First-principles data

formula, space group, case, functional, remark, result, lab value
Hf2VSnSe8, "P2/m, No. 10", "2D sheet, thickness 1 layer", rVV10, not the ground state, electronic DOS in a window of about ±0.2 eV centered on the Fermi energy 0.376 states/eV per atom; spin polarization near the Fermi level 49.22 %; largest local spin magnetic moment μ_spin 1.004 Bohr magnetons, -
wurtzite-kesterite Ag2ZnSiS4, -, "Sb-for-Si substitution, 1/4 substitution", GGA-PBEsol, -, net spin magnetisation per cell 0.926 Bohr magnetons; largest local spin magnetic moment μ_spin 0.135 Bohr magnetons, -
YRh2As2, "P4/nmm, No. 129", "(100) surface, thickness t = 6.2 Å", r2SCAN meta-GGA, -, average nearest-neighbor distance ⟨dNN⟩ 2.532 Å; film thickness measured between the outermost atomic centers 5.001 Å; minimum nearest-neighbour distance 2.330 Å, -
Ti7Mn2, "C2/m, No. 12", -, SevenNet-0 (machine-learned potential), -, V/N 15.4 Å³/atom, -
ε-InSe, -, "Ti-for-In substitution (site 2 of 2), 1/16 substitution", HSE06+D3(BJ), doubtful, calculated largest Eg near the Fermi energy 0.809 eV; calculated gap between the highest occupied and lowest unoccupied levels 0.809 eV, "undoped InSe (P-6m2): band gap 1.31 eV (4 K, near-band-edge photoluminescence peak)"
Hf2AlN MAX phase, -, "neutral native N interstitial, cell size N_atoms = 32", OFR2, -, electronic DOS in a window of about ±0.4 eV centered on the Fermi energy 0.356 states/eV per atom, -
Y4CuSeS2, "P2/m, No. 10", "Sc-for-Y substitution (next to 2 Cu, 3 S and 1 Se), 1/16 substitution", GGA-PBEsol, -, ΔE_sub 0.37 eV, -
Ti4Ga2AlGe5, "C2, No. 5", "Nb-for-Ti substitution (12-fold site), 1/16 substitution", GGA-PBEsol, -, electronic DOS in a window of about ±0.4 eV centered on the Fermi energy 0.440 states/eV per atom, -
ordered Ga0.5Al1.5NAs, "Cmm2, No. 35", -, GGA-PBEsol, -, V/N 15.8 Å³/atom, -
ordered Cs1.5Rb0.5CdPb, "Pm, No. 6", "In-for-Pb substitution (site 2 of 2), 1/8 substitution", GGA-PBEsol, -, net spin magnetisation per cell 0.996 Bohr magnetons; largest local spin magnetic moment μ_spin 0.116 Bohr magnetons, -
LuCuAs2, "P4/nmm, No. 129", -, TM, -, electronic DOS in a window of about ±0.4 eV centered on the Fermi energy 0.238 states/eV per atom, -
wurtzite ZnO, P63mc, -, DFT-LDA, -, calculated largest Eg near the Fermi energy 0.694 eV; calculated gap between the highest occupied and lowest unoccupied levels 0.694 eV, "band gap 3.37 eV (powder, 10 K, photoluminescence)"
Lu2Zr2O7, "C2/m, No. 12", "(110) surface, thickness t = 5.4 Å", r2SCAN+rVV10, doubtful: it includes the strain energy of another functional's geometry, surface energy per unit area 1.41 J/m2, -
InAlO3, "R3c, No. 161", "(11-20) surface, thickness t = 10.3 Å", r2SCAN+D3(BJ)-ATM, -, calculated lowest direct band-gap energy E_dir 2.510 eV, -
ScAgTe2, "P-42_1m, No. 113", "(001) surface, thickness t = 13.7 Å", HISS+SOC, -, ionisation energy 5.60 eV, -
CaCu2O4, "Pmna, No. 53", "Zn-for-Cu substitution, 1/8 substitution", HSE06 hybrid DFT, -, unit-cell parameter a 5.278 Å; lattice parameter b 3.974 Å; lattice constant c 8.269 Å; ⟨d⟩ from the doped site to its 4 NNs 1.900 Å; relative change in volume per atom 0.746 %, -
ordered SbSe1.5S0.5, "Cm, No. 8", -, HSE06+D3, -, crystallographic density Dx 5.282 g/cm^3; average nearest-neighbor distance ⟨dNN⟩ 2.456 Å; unit-cell parameter a 16.05 Å; lattice parameter b 4.009 Å; lattice constant c 12.22 Å; lattice parameter β (conventional cell) 125.0 degrees, -
ZrNbCN, "P3m1, No. 156", "neutral vacant Nb site, pure-element reservoirs, 36-atom supercell", GGA-PBEsol, -, defect formation energy 6.05 eV, -
YTaCo4B4, "P4/mmm, No. 123", -, r2SCAN meta-GGA, -, electronic DOS in a window of about ±0.4 eV centered on the Fermi energy 0.474 states/eV per atom, -
W2N3, P63/mmc, -, r2SCAN+D3(BJ), -, electronic DOS in a window of about ±0.2 eV centered on the Fermi energy 0.354 states/eV per atom, -
BaMgAu, P4/nmm, "(101) surface, 11.9 Å film", DFT-LDA, -, vacuum work function 3.54 eV, -
IrPt2B2, "C2/m, No. 12", -, PET-OMat-S (machine-learned potential), -, V/N 12.4 Å³/atom, -
CaZnAsCl, "R-3m, No. 166", "2D sheet, 2-layer-thick film", r2SCAN+D4, -, me* 0.11 m0, -
Ti6Ge2Si, "P31m, No. 157", -, DFT-LDA, -, electronic DOS in a window of about ±0.4 eV centered on the Fermi energy 0.746 states/eV per atom, -
Sr2Cu4GaSn3, "P-4m2, No. 115", "neutral vacant Sn site (5-fold site), cell size N_atoms = 30", r2SCAN meta-GGA, -, average outward displacement of the defect's nearest neighbors -0.279 Å; largest displacement magnitude among host-lattice atoms 0.469 Å, -
D022 NbAl3, -, "Co-for-Nb substitution, 1/9 substitution", SCAN+rVV10, -, electronic DOS in a window of about ±0.4 eV centered on the Fermi energy 0.203 states/eV per atom, -
Sr2ZnPBi, "P2_1/m, No. 11", -, SevenNet-0+D3(BJ) (machine-learned potential), -, V/N 30.3 Å³/atom, -
ordered In0.5Ga0.5As0.5Sb0.5, "Cm, No. 8", "(010) surface, thickness t = 10.8 Å", HSE06 hybrid DFT, -, ionisation energy 5.08 eV, -
TaW7, "P-4m2, No. 115", "neutral vacant W site (site 3 of 3), cell size N_atoms = 32", SOGGA11, -, electronic DOS in a window of about ±0.4 eV centered on the Fermi energy 0.592 states/eV per atom, -
Au7Zn, "Fm-3m, No. 225", "Ga-for-Zn substitution, 1/4 substitution", r2SCAN meta-GGA, -, unit-cell parameter a 8.193 Å; ⟨d⟩ from the doped site to its 12 NNs 2.915 Å; relative change in volume per atom 0.222 %, -
BiSbSe3, Cm, -, r2SCAN meta-GGA, doubtful: it includes the strain energy of another functional's geometry, mixing energy relative to Bi2Se3 and Sb2Se3 in the P-3m1 structure -2.525 meV per atom, -
IrGa2O6, "Pnnm, No. 58", "(100) surface, thickness t = 9.0 Å", r2SCAN meta-GGA, -, average nearest-neighbor distance ⟨dNN⟩ 1.892 Å; film thickness measured between the outermost atomic centers 8.680 Å; minimum nearest-neighbour distance 1.831 Å, -